{"formula": "ordered Ba0.5Sr0.5In2As2", "sg": "P-3m1, No. 164", "case": "neutral Ba_i defect, periodic cell with 30 atoms", "xc": "PBE", "theoretical gap between the highest occupied and lowest unoccupied levels [eV]": 0.000}
{"formula": "ZrHfAl4C5", "sg": "R3m, No. 160", "xc": "r2SCAN", "D(E) averaged from about 0.4 eV below to about 0.4 eV above EF [states/eV per atom]": 0.135}
{"formula": "Sb2SeTe2", "sg": "Pm, No. 6", "xc": "MACE-MPA-0+D3(BJ) (machine-learned potential)", "lowest optical phonon frequency at Γ (imaginary shown as negative) [cm⁻¹]": 51.34}
{"formula": "2H-WTe2", "sg": "P6_3/mmc, No. 194", "case": "nanosheet, 2 layers thick", "xc": "LDA", "directionally averaged hole effective mass (harmonic mean) [m_e]": 0.425}
{"formula": "(001) GeSiN2O surface", "sg": "P2_1, No. 4", "case": "9.6 Å thick", "xc": "WC", "ionization potential (IP) [eV]": 6.36}
{"formula": "PtSn2S3Se3", "sg": "Cm, No. 8", "case": "nanosheet, 1 monolayer", "xc": "r2SCAN+rVV10", "remark": "doubtful", "conduction band minimum below the vacuum level [eV]": 4.68}
{"formula": "H2CdGeO4", "sg": "Pm, No. 6", "case": "neutral Vac_Cd defect, 32-atom supercell, referenced to the pure elements", "xc": "AM05", "remark": "doubtful: it includes the strain energy of another functional's geometry", "ΔEf [eV]": 4.39}
{"formula": "MoSeTe", "sg": "P-3m1, No. 164", "case": "nanosheet, 3 layers thick", "xc": "GLLB-SC", "theoretical energy gap [eV]": 0.74}
{"formula": "ordered Mg0.25Cd0.75Te", "sg": "P3m1, No. 156", "case": "neutral Vac_Te defect (site 1 of 4), periodic cell with 32 atoms", "xc": "PBE", "average outward displacement of the defect's nearest neighbors [Å]": 0.083, "maximum host-atom displacement [Å]": 1.399}
{"formula": "(11-20) SnLi2N2 surface", "sg": "P-3m1, No. 164", "case": "9.8 Å thick", "xc": "revPBE+D3(BJ)", "remark": "doubtful: it includes the strain energy of another functional's geometry", "γ_surf [J m⁻²]": 2.23}
{"formula": "CrBO3", "sg": "R-3c, No. 167", "case": "neutral Cr_B defect, periodic cell with 40 atoms", "xc": "PBEsol", "total magnetic moment per cell [μB]": 27, "largest on-site spin moment [μB]": 2.856}
{"formula": "In6AlP3Sb4", "sg": "Cm", "case": "Ti substituting for In (site 4 of 6), 1 in 18", "xc": "LDA", "remark": "doubtful: the moment doesn't fit the electron count, so bands are partly filled on this k-mesh", "total magnetic moment per cell [μB]": 0.896, "largest on-site spin moment [μB]": 0.612}
{"formula": "(010) WZrHf2C4 surface", "sg": "C2/m, No. 12", "case": "8.0 Å thick", "xc": "r2SCAN", "remark": "doubtful: it includes the strain energy of another functional's geometry", "γ_surf [J m⁻²]": 3.19}
{"formula": "Sn2SiGe3", "sg": "Cm, No. 8", "xc": "PBE", "remark": "without LO-TO splitting", "top zone-centre optical mode [cm⁻¹]": 356}
{"formula": "Ag3NiAl4", "sg": "R-3m, No. 166", "xc": "r2SCAN", "remark": "doubtful: it includes the strain energy of another functional's geometry", "mixing energy relative to AlAg and AlNi in the R-3m structure [meV per atom]": 57.60}
{"formula": "(11-20) ferroelectric NbLiO3 surface", "case": "5.1 Å thick", "xc": "HSE06@PBE", "theoretical direct gap Eg,dir [eV]": 5.528, "experimental value": "bulk NbLiO3 (R3c): smallest direct gap 4.3 eV (single crystal, 298 K, direct transition)"}
{"formula": "GaS", "sg": "R-3m", "case": "sheet, 1 layer", "xc": "rev-vdW-DF2", "ionization potential (IP) [eV]": 6.41, "experimental value": "GaS (P63/mmc): ionisation energy 6.5 eV (ultraviolet photoemission in ultrahigh vacuum)"}
{"formula": "HgZnSSe", "sg": "P3m1", "case": "(11-20) surface, 4.0 Å film", "xc": "PBEsol", "γ_surf [J m⁻²]": 0.20}
{"formula": "WTaSSe3", "sg": "P3m1, No. 156", "case": "Fe_W defect, 1 out of 4", "xc": "r2SCAN", "remark": "doubtful: it includes the strain energy of another functional's geometry", "substitutional energy [eV]": 2.38}
{"formula": "TaScO4", "sg": "C2/c, No. 15", "xc": "PBE", "formation energy from the elements [eV per atom]": -3.12}
{"formula": "(10-10) hexagonal close-packed Ru surface", "case": "7.0 Å thick", "xc": "PW91", "work function φ [eV]": 4.87, "experimental value": "work function 4.6 eV (single crystal, (10-10) face, recommended from several methods)"}
{"formula": "Zn2Al3", "sg": "Immm", "case": "(001) surface, 14.1 Å film", "xc": "PBEsol", "work function φ [eV]": 4.14}
{"formula": "Mg3Cd", "sg": "P63/mmc", "xc": "PET-OMAD-S (machine-learned potential)", "mean atomic volume [Å3/atom]": 21.2}
{"formula": "Ta2VC3", "sg": "Immm", "case": "(100) surface, 9.2 Å film", "xc": "r2SCAN", "γ_surf [J m⁻²]": 3.34}